1. Ge₂SbGaTe₅ (P3m1), +0.75% biaxial strain in the (0001) plane: rev-vdW-DF2 lattice parameter a 4.226 Å, c-axis lattice parameter 16.62 Å, density 6.295 g/cm³, average nearest-neighbor distance 2.936 Å, smallest first-neighbour distance of gallium 2.794 Å, distance from Ga to its farthest first-shell neighbor 3.097 Å
2. Pt₃PdGeSi₃ (Pm), -1% uniaxial strain along [010]: r2SCAN lattice parameter a 5.674 Å, cell length b 3.559 Å, c-axis lattice parameter 6.067 Å, density 11.50 g/cm³, average nearest-neighbor distance 2.434 Å, smallest first-neighbour distance of platinum 2.411 Å
3. B₃Sb₂As (Imm2), +0.75% biaxial strain in the (001) plane: PBEsol lattice parameter a 3.619 Å, cell length b 10.86 Å, c-axis lattice parameter 5.065 Å, density 5.855 g/cm³, average nearest-neighbor distance 2.143 Å, smallest first-neighbour distance of boron 2.073 Å
4. ordered Li₃Cd₀.₅Zn₀.₅ (R3̄m), -3.6% biaxial strain in the (0001) plane: PBEsol lattice parameter a 4.393 Å, c-axis lattice parameter 22.80 Å, density 2.868 g/cm³, average nearest-neighbor distance 2.684 Å, smallest first-neighbour distance of lithium 2.669 Å, distance from Li to its farthest first-shell neighbor 3.185 Å
5. WMo₂N₃ (P3̄m1), +2% uniaxial strain along [0001]: r2SCAN lattice parameter a 2.833 Å, c-axis lattice parameter 17.50 Å, density 11.41 g/cm³, average nearest-neighbor distance 2.182 Å, smallest first-neighbour distance of tungsten 2.178 Å, distance from W to its farthest first-shell neighbor 2.186 Å
6. ordered Sn₀.₂₅Si₀.₂₅Ge₀.₅ (P3m1), at 6 GPa: PBE lattice parameter a 4.027 Å, c-axis lattice parameter 6.713 Å, density 5.144 g/cm³, average nearest-neighbor distance 2.426 Å, smallest first-neighbour distance of tin 2.543 Å, distance from Sn to its farthest first-shell neighbor 2.607 Å
7. La3Fe5ZrO14 (P321): PBE+U lattice parameter a 8.349 Å, c-axis lattice parameter 5.303 Å
8. Y₂Ni₂BiSb (R3m): PBEsol lattice parameter a 4.475 Å, c-axis lattice parameter 21.94 Å, density 8.196 g/cm³, average nearest-neighbor distance 2.705 Å, smallest first-neighbour distance of yttrium 2.676 Å, distance from Y to its farthest first-shell neighbor 3.181 Å
9. titanium(III) orthophosphate (Cmcm): PBEsol lattice parameter a 5.482 Å, cell length b 8.033 Å, c-axis lattice parameter 5.821 Å, density 3.701 g/cm³, average nearest-neighbor distance 1.620 Å, smallest first-neighbour distance of oxygen 1.534 Å [observed: a = 5.298, b = 7.911, c = 6.347 Å (diffraction, on the paper's own axes)]
10. Cr₅B₂P (I4/mcm): PBE lattice parameter a 5.541 Å, c-axis lattice parameter 10.30 Å
11. γ′-tetranickel nitride: PBE lattice parameter a 3.730 Å, density 7.959 g/cm³, average nearest-neighbor distance 2.020 Å [observed: a = 3.72 Å (cubic, Fe4N type)]
12. CoNi₂Si₆ (P3̄m1), -1.2% uniaxial strain along [0001]: PBEsol lattice parameter a 3.793 Å, c-axis lattice parameter 9.129 Å, density 5.034 g/cm³, average nearest-neighbor distance 2.283 Å, smallest first-neighbour distance of cobalt 2.247 Å, distance from Co to its farthest first-shell neighbor 2.301 Å
13. In2PSb (R3m): PBEsol lattice parameter a 4.384 Å, c-axis lattice parameter 43.06 Å, density 5.316 g/cm³, average nearest-neighbor distance 2.638 Å, smallest first-neighbour distance of phosphorus 2.537 Å, distance from P to its farthest first-shell neighbor 2.633 Å
14. Sn₂Si₃C₄Ge (R3m), at 3 GPa: rev-vdW-DF2 lattice parameter a 3.163 Å, c-axis lattice parameter 49.76 Å, density 5.112 g/cm³, average nearest-neighbor distance 2.011 Å, smallest first-neighbour distance of tin 2.068 Å, distance from Sn to its farthest first-shell neighbor 2.262 Å
15. CaMn₂PAs (P3m1), at 4 GPa: PBE lattice parameter a 3.967 Å, c-axis lattice parameter 6.727 Å, density 4.634 g/cm³, average nearest-neighbor distance 2.441 Å
16. BaSnO₂S (P4/mmm): PBEsol lattice parameter a 4.238 Å, c-axis lattice parameter 4.968 Å, density 5.957 g/cm³, average nearest-neighbor distance 2.368 Å, smallest first-neighbour distance of barium 2.997 Å, distance from Ba to its farthest first-shell neighbor 3.265 Å